formula & space group & system & experiment & functional & remark & result \\
\hline
AuAgCa4O6 & Cmcm & at 20 gigapascals & - & M08-SO & - & calculated E_g (direct) 5.654 eV \\
WTi3N6 & Cmc21 & using the Zr3WN6 cell parameters & - & GGA-PBEsol & - & calculated E_g (direct) 1.171 eV \\
Na2PtS2 & Immm & +1.6% uniaxial strain along [010] & - & HSE06 & - & calculated E_g (direct) 2.667 eV; orientationally averaged effective hole mass (harmonic average) 1.052 m₀; strain energy per atom 1.042 meV atom⁻¹; uniaxial stress (+ tensile, − compressive) 1.190 GPa \\
SrMg2Sb2O8 & P-3 & on the lattice of SrMg2P2O8 & - & DSH & - & calculated E_g (direct) 6.755 eV \\
V2Ag2MgBaO8 & P-3 & under uniaxial strain of +1.6% in the [0001] direction & - & HSE06 & - & calculated E_g (direct) 4.636 eV \\
LiSrSb & P63/mmc & - & - & optPBE-vdW & - & calculated E_g (direct) 1.294 eV \\
Pb2ScNaO6 & R3 & - & - & GGA-PBEsol & - & calculated E_g (direct) 1.106 eV \\
ordered Mg0.4Zn0.6Te & Imm2 & - & - & HSE06 & - & calculated E_g (direct) 2.489 eV \\
AlIn3SbP2As & Ima2 & +2% (001) biaxial strain & - & HSE06 & - & calculated E_g (direct) 0.637 eV; strain energy per atom 5.970 meV atom⁻¹; average in-plane normal stress (+ tensile, − compressive) 1.731 GPa \\
VInO4 & I41/a & sheared by +3% between the [100] and [001] axes & - & HSE06 & - & calculated E_g (direct) 3.354 eV; strain energy per atom 0.873 meV atom⁻¹; stress in shear 0.861 GPa \\
GeSnSTe & R3m & +1.8% shear strain between [11-20] and [0001] & - & mBJ & - & calculated E_g (direct) 0.632 eV \\
Al3Ga5Te3Se5 & P3m1 & at 1 gigapascals & - & M06-SX & - & calculated E_g (direct) 1.540 eV \\
SnIBr2 & C2/m & -1% biaxial strain in the (001) plane & - & GW (G0W0@r2SCAN) & - & calculated E_g (direct) 4.295 eV \\
layered perovskite Nb2Sr2O7 & Cmc21 & under uniaxial strain of -1% in the [100] direction & unstrained Nb2Sr2O7 (layered perovskite, Cmc21): band gap 4.0 eV & HSE06 & - & calculated E_g (direct) 4.463 eV \\
Ga4BP5 & R3m & - & - & vdW-DF2 & - & calculated E_g (direct) 0.502 eV \\
Na3TeF & Pm-3m & +1.5% biaxial strain in the (001) plane, other dimensions held & - & LMBJ & - & calculated E_g (direct) 4.671 eV \\
Li3SbO4 & I4/mmm & - & - & M11 & - & calculated E_g (direct) 9.498 eV \\
CO2 & Pbcn & - & - & evGW0@r2SCAN & - & calculated E_g (direct) 11.14 eV \\
C6H12N2PdS4 & P-1 & -2% (100) biaxial strain & - & DSH & - & calculated E_g (direct) 4.984 eV \\
Sb2STe2 & P2/m & under uniaxial strain of -2% in the [010] direction & - & r2SCAN+rVV10 & - & calculated E_g (direct) 0.432 eV \\
KTlO & C2/m & - & - & N12 & - & calculated E_g (direct) 1.736 eV \\
BiAlO3 & C2/m & -1% (001) biaxial strain & - & HSE06 & - & calculated E_g (direct) 3.929 eV; median ħω of optical transitions 7.774 eV \\
C27H22N2O & P-1 & - & - & HSE06+D3(BJ) & - & calculated E_g (direct) 2.703 eV; orientationally averaged effective hole mass (harmonic average) 2.406 m₀ \\
Ti3Si4C7 & R3m & (0001) plane strained biaxially by +2.4%, remaining dimensions unchanged & - & r²SCAN & - & calculated E_g (direct) 1.495 eV \\
Cs4Rb4ZnHgBi4 & C2/m & at 1 GPa & - & DD-RSH-CAM & - & calculated E_g (direct) 1.483 eV \\
NaLiV2Se3S & C2/m & - & - & vdW-DF2 & - & calculated E_g (direct) 0.621 eV \\
CdI2 & R-3m & - & CdI2 (P63mc): smallest direct gap 3.8 eV (at an unstated temperature, by optical reflectivity, on a single crystal) & HSE06+D3(BJ) & - & calculated E_g (direct) 3.402 eV \\
MgPb3Hg2Te6 & C2 & - & - & HSE06 & - & calculated E_g (direct) 1.617 eV \\
InCd2NaS4 & Cm & using the AgCd2InS4 cell parameters & - & HSE06 & - & calculated E_g (direct) 2.383 eV; median ħω of optical transitions 7.102 eV \\
wurtzite MgTe & P63mc & under uniaxial strain of -3% in the [11-20] direction & unstrained MgTe (β, wurtzite, P63mc): band gap 3.49 eV (direct) & HSE06 & - & calculated E_g (direct) 3.205 eV; orientationally averaged effective hole mass (harmonic average) 0.513 m₀; strain energy per atom 3.704 meV atom⁻¹; uniaxial stress (+ tensile, − compressive) -1.178 GPa \\
C4H16B5NO11 & P1 & -0.75% (001) biaxial strain & - & rVV10 & doubtful: the cell isn't fully relaxed & calculated E_g (direct) 5.215 eV \\
Pb3Mg2SSe4 & R3m & - & - & HSE06 & - & calculated E_g (direct) 1.610 eV \\